N12-SX gives 1T-PtS2 [P-3m1, no. 164] a calculated largest spacing between adjacent energy levels near the Fermi level of 1.554 eV and a calculated E_gap (HOMO-LUMO) of 1.554 eV. In the lab, PtS2 (P-3m1) shows a band gap of 0.95 eV (layer-type structure).
DFT-HSE06 predicts that substitutional oxygen on the fluorine site (O_F) (site 3 of 4) in monoclinic SrY2F8 [C2, no. 5] (1 in 24) has a calculated largest spacing between adjacent energy levels near the Fermi level of 4.157 eV, a calculated E_gap (HOMO-LUMO) of 4.157 eV, a net spin magnetization integrated over the cell of 1 Bohr magnetons and a maximum local spin moment of 0.890 Bohr magnetons.
HISS gives Cl substituting for S in Cs2CdS2 [Ibam] (1 in 12) a calculated largest spacing between adjacent energy levels near the Fermi level of 1.846 eV, a calculated E_gap (HOMO-LUMO) of 1.131 eV, a net spin magnetization integrated over the cell of 1 Bohr magnetons and a maximum local spin moment of 0.180 Bohr magnetons.
B3LYP gives triclinic SnPt4S10 [P-1, no. 2] a calculated largest spacing between adjacent energy levels near the Fermi level of 2.016 eV and a calculated E_gap (HOMO-LUMO) of 2.016 eV.
LDA+U predicts that substitutional molybdenum on the tantalum site (Mo_Ta) in orthorhombic TaO2F [Ima2, no. 46] (1 in 8) (remark: doubtful: the moment doesn't fit the electron count, so bands are partly filled on this k-mesh) has a calculated largest spacing between adjacent energy levels near the Fermi level of 1.711 eV and a calculated E_gap (HOMO-LUMO) of 0.000 eV. Measurements on undoped TaO2F (Pm-3m) find an optical gap of 4.1 eV (powder, diffuse reflectance).
B3LYP predicts that a neutral titanium monovacancy (V_Ti) (site 3 of 3) in monoclinic SrTi2O5 [C2, no. 5] (48-atom cell) has a calculated largest spacing between adjacent energy levels near the Fermi level of 2.526 eV, a calculated E_gap (HOMO-LUMO) of 2.526 eV, a net spin magnetization integrated over the cell of 2 Bohr magnetons and a maximum local spin moment of 0.881 Bohr magnetons.
sX-LDA gives MoOBr4 [I4] a calculated largest spacing between adjacent energy levels near the Fermi level of 0.952 eV and a calculated E_gap (HOMO-LUMO) of 0.952 eV.
DFT-HSE06 predicts that substitutional tellurium on the sulfur site (Te_S) (site 1 of 3) in a sheet of Pt2S3Se (5.56% Te) has a calculated largest spacing between adjacent energy levels near the Fermi level of 2.340 eV and a calculated E_gap (HOMO-LUMO) of 2.340 eV.
DFT-HSE06 gives tetragonal AgGaGeSe4 [I-4, no. 82] a calculated largest spacing between adjacent energy levels near the Fermi level of 2.191 eV and a calculated E_gap (HOMO-LUMO) of 2.191 eV. Experimentally, Ag0.5Ga0.5Ge0.5Se2 (alloy, I-42d) has a band gap of 1.85 eV (optical absorption).
HISS predicts that trigonal Li2PdBr6 [P-31m, no. 162] has a calculated largest spacing between adjacent energy levels near the Fermi level of 2.301 eV and a calculated E_gap (HOMO-LUMO) of 2.301 eV.
HSEsol gives monoclinic SiGe5N8 [Pm, no. 6] a calculated largest spacing between adjacent energy levels near the Fermi level of 4.051 eV and a calculated E_gap (HOMO-LUMO) of 4.051 eV.
DFT-HSE06 predicts that Ir substituting for Ge in HfGeO4 [I41/a] (25% Ir) has a calculated largest spacing between adjacent energy levels near the Fermi level of 1.909 eV, a calculated E_gap (HOMO-LUMO) of 1.909 eV, a net spin magnetization integrated over the cell of 1 Bohr magnetons and a maximum local spin moment of 0.555 Bohr magnetons.
DD-r²SCANH predicts that trigonal Ca3Ga3Si2TaO14 [P321, no. 150] has a calculated largest spacing between adjacent energy levels near the Fermi level of 7.555 eV and a calculated E_gap (HOMO-LUMO) of 7.555 eV.
DFT-r2SCAN predicts that a neutral nitrogen monovacancy (V_N) (site 1 of 4) in monoclinic Zn3GaAlN4 [Cc, no. 9] (36-atom cell) has a calculated largest spacing between adjacent energy levels near the Fermi level of 1.163 eV and a calculated E_gap (HOMO-LUMO) of 0.174 eV.
DD-r²SCANH+SOC gives substitutional lead on the germanium site (Pb_Ge) in argutite (GeO2) (12.5% Pb) a calculated largest spacing between adjacent energy levels near the Fermi level of 4.256 eV and a calculated E_gap (HOMO-LUMO) of 4.256 eV. When undoped GeO2 (rutile, P42/mnm) is measured, the band gap is 4.6 eV.
DFT-r2SCAN gives a neutral O vacancy in a sheet of LaOAt (24-atom cell) a calculated largest spacing between adjacent energy levels near the Fermi level of 2.305 eV and a calculated E_gap (HOMO-LUMO) of 1.182 eV.
DFT-HSE06 predicts that substitutional strontium on the indium site (Sr_In) in zinc blende InAs [F-43m, no. 216] (1 in 16) has a calculated largest spacing between adjacent energy levels near the Fermi level of 0.409 eV and a calculated E_gap (HOMO-LUMO) of 0.000 eV. In the lab, undoped InAs (F-43m) shows a band gap of 0.35 eV (298 K).
optB88-vdW predicts that substitutional barium on the hafnium site (Ba_Hf) in hafnon (HfSiO4) (1 in 8) has a calculated largest spacing between adjacent energy levels near the Fermi level of 4.661 eV and a calculated E_gap (HOMO-LUMO) of 0.033 eV. Experiment gives undoped HfSiO4 (amorphous) a band gap of 6.0 eV.
DFT-HSE06 gives tetragonal scheelite BiVO4 a calculated largest spacing between adjacent energy levels near the Fermi level of 3.289 eV and a calculated E_gap (HOMO-LUMO) of 3.289 eV.
DFT (LDA) gives rhombohedral In3Ga3AlP7 [R3m, no. 160] a calculated largest spacing between adjacent energy levels near the Fermi level of 0.778 eV and a calculated E_gap (HOMO-LUMO) of 0.778 eV.
r²SCANh gives substitutional tellurium on the selenium site (Te_Se) in monoclinic Cu2HgGeS2Se2 [C2, no. 5] (1 in 8) a calculated largest spacing between adjacent energy levels near the Fermi level of 0.687 eV and a calculated E_gap (HOMO-LUMO) of 0.687 eV.
DFT-HSE06 gives F substituting for H (next to 2 K and 4 Rb) in Rb3KH4 [Pm-3m] (1 in 16) a calculated largest spacing between adjacent energy levels near the Fermi level of 3.727 eV and a calculated E_gap (HOMO-LUMO) of 3.727 eV.
DFT-HSE06 gives a neutral O vacancy in CoCNO2H5Cl2 [C2/c] (48-atom cell) (remark: doubtful) a calculated largest spacing between adjacent energy levels near the Fermi level of 3.580 eV and a calculated E_gap (HOMO-LUMO) of 3.580 eV.
DFT-r2SCAN predicts that substitutional oxygen on the nitrogen site (O_N) (site 3 of 4) in monoclinic CaMg2Al2N4 [Cm, no. 8] (3.12% O) has a calculated largest spacing between adjacent energy levels near the Fermi level of 2.642 eV and a calculated E_gap (HOMO-LUMO) of 0.000 eV.
HSEsol predicts that monoclinic Hg2Zn3Se5 [Cm, no. 8] has a calculated largest spacing between adjacent energy levels near the Fermi level of 1.089 eV and a calculated E_gap (HOMO-LUMO) of 1.089 eV.
HSE12 gives rhombohedral K5LiSb2 [R-3m, no. 166] a calculated largest spacing between adjacent energy levels near the Fermi level of 1.373 eV and a calculated E_gap (HOMO-LUMO) of 1.373 eV.
DFT-HSE06 predicts that the neutral indium self-interstitial (In_i) in orthorhombic InGa5Al2N8 [C222, no. 21] (32-atom cell) has a calculated largest spacing between adjacent energy levels near the Fermi level of 1.499 eV and a calculated E_gap (HOMO-LUMO) of 0.000 eV.
DFT-HSE06 gives In substituting for V in scheelite-type YVO4 [I41/a] (1 in 4) a calculated largest spacing between adjacent energy levels near the Fermi level of 1.948 eV, a calculated E_gap (HOMO-LUMO) of 1.837 eV, a net spin magnetization integrated over the cell of 2 Bohr magnetons and a maximum local spin moment of 0.615 Bohr magnetons. Experiment gives undoped YVO4 (I41/amd) an optical gap of 4.0 eV (approximate absorption edge).
DSH predicts that a neutral platinum monovacancy (V_Pt) in trigonal Hf2PtS6 [P-3m1, no. 164] (36-atom cell) has a calculated largest spacing between adjacent energy levels near the Fermi level of 1.296 eV and a calculated E_gap (HOMO-LUMO) of 1.296 eV.
HSEsol predicts that Ta2SnO6 [C2/c] has a calculated largest spacing between adjacent energy levels near the Fermi level of 3.095 eV and a calculated E_gap (HOMO-LUMO) of 3.095 eV.
HSE12 gives substitutional tin on the cobalt site (Sn_Co) in cubic Sr2CoNbO6 [Fm-3m, no. 225] (1 in 4) (remark: doubtful: the run may have ended in a false, metastable or unconverged electronic or spin state) a calculated largest spacing between adjacent energy levels near the Fermi level of 2.843 eV, a calculated E_gap (HOMO-LUMO) of 0.000 eV, a net spin magnetization integrated over the cell of 7 Bohr magnetons and a maximum local spin moment of 2.457 Bohr magnetons.
DFT-HSE06 gives substitutional hafnium on the yttrium site (Hf_Y) in double perovskite Ba2YSbO6 (1 in 4) a calculated largest spacing between adjacent energy levels near the Fermi level of 4.738 eV and a calculated E_gap (HOMO-LUMO) of 0.000 eV.